Computed values

ordered MnAl0.5In0.5 [P4/mmm] | GGA-PBEsol | second-order elastic constant C12: 94.38 GPa | second-order elastic constant C13: 96.50 GPa | second-order elastic constant C33: 146.1 GPa | second-order elastic constant C44: 98.09 GPa | maximum local spin moment: 2.621 Bohr magnetons | ν_H: 0.260
Al1 Co2 Ge1 [Fm-3m] | r2SCAN meta-GGA | second-order elastic constant C12: 148.1 GPa | second-order elastic constant C44: 115.7 GPa | maximum local spin moment: 0.760 Bohr magnetons | ν_H: 0.289 | v_L (polycrystal): 6.449 km s⁻¹ | speed of sound (shear waves, polycrystal): 3.512 km s⁻¹
MgAu5Zn2 [I4/mmm] | GGA-PBEsol (remark: doubtful) | second-order elastic constant C12: 104.5 GPa
Ag1 Fe1 Pt2 [P4/mmm] | GGA-PBEsol | second-order elastic constant C12: 113.4 GPa | second-order elastic constant C13: 165.3 GPa | second-order elastic constant C33: 263.9 GPa | second-order elastic constant C44: 86.11 GPa | maximum local spin moment: 2.912 Bohr magnetons | magnetocrystalline anisotropy energy (MAE, easy axis positive): 1.010 meV per atom
γ′-Ni3Al [Pm-3m] | r2SCAN meta-GGA | second-order elastic constant C12: 165.1 GPa | second-order elastic constant C44: 150.6 GPa | maximum local spin moment: 0.328 Bohr magnetons | ν_H: 0.287 | v_L (polycrystal): 6.592 km s⁻¹ | speed of sound (shear waves, polycrystal): 3.603 km s⁻¹ [measured: C12 148.6 GPa (cubic L12, single crystal), C44 125.8 GPa (cubic L12, single crystal), ordered moment 0.075 μB (cubic Cu3Au type (L1_2), for Ni, magnetisation), Poisson's ratio 0.305 (cubic L12, ceramic, 300 K)]
Ag1 Zn5 [P-62m] | SOGGA (remark: doubtful) | second-order elastic constant C12: 62.69 GPa
Hf1 Ir1 Mn1 Rh1 [F-43m] | r2SCAN meta-GGA | second-order elastic constant C12: 175.2 GPa | second-order elastic constant C44: 109.9 GPa | maximum local spin moment: 4.075 Bohr magnetons | ν_H: 0.335 | v_L (polycrystal): 4.684 km s⁻¹ | speed of sound (shear waves, polycrystal): 2.335 km s⁻¹
Ni | r2SCAN meta-GGA | second-order elastic constant C12: 174.9 GPa | second-order elastic constant C44: 145.6 GPa | maximum local spin moment: 0.738 Bohr magnetons | ν_H: 0.291 | v_L (polycrystal): 6.261 km s⁻¹ | speed of sound (shear waves, polycrystal): 3.401 km s⁻¹ [measured: C12 150 GPa (fcc, single crystal, 300 K), C44 118.5 GPa (single crystal, magnetically saturated), ordered moment 0.62 μB (for Ni, neutron scattering), Poisson's ratio 0.32 (fcc, polycrystal), longitudinal speed of sound 6.04 km/s (polycrystal, 295 K), transverse speed of sound 2.96 km/s (polycrystal, 293 K)]
Co1 Mn1 Zn2 [I4/mmm] | GGA-PBEsol | second-order elastic constant C12: 151.5 GPa | second-order elastic constant C13: 120.6 GPa | second-order elastic constant C33: 173.3 GPa | second-order elastic constant C44: 105.6 GPa | maximum local spin moment: 3.216 Bohr magnetons | atomic orbital magnetic moment (most magnetic element): 0.015 Bohr magnetons
Ge1 Ru3 [Pm-3m] | GGA-PBEsol | second-order elastic constant C12: 269.1 GPa | second-order elastic constant C44: 45.38 GPa | maximum local spin moment: 0.173 Bohr magnetons | ν_H: 0.461 | v_L (polycrystal): 5.139 km s⁻¹ | speed of sound (shear waves, polycrystal): 1.379 km s⁻¹
Cr1 Ir1 Ti1 Zn1 [F-43m] | GGA-PBEsol | second-order elastic constant C12: 159.0 GPa | second-order elastic constant C44: 131.8 GPa | maximum local spin moment: 2.809 Bohr magnetons | magnetocrystalline anisotropy energy (MAE, easy axis positive): 0.000 meV per atom | K_MCA (> 0 for an easy axis): 0.000 MJ/m³ | atomic orbital magnetic moment (most magnetic element): 0.044 Bohr magnetons
Ag1 Ga2 Mn1 [P4/mmm] | GGA-PBEsol | second-order elastic constant C12: 46.27 GPa | second-order elastic constant C13: 84.82 GPa | second-order elastic constant C33: 149.2 GPa | second-order elastic constant C44: 8.23 GPa | maximum local spin moment: 2.182 Bohr magnetons | magnetocrystalline anisotropy energy (MAE, easy axis positive): 0.066 meV per atom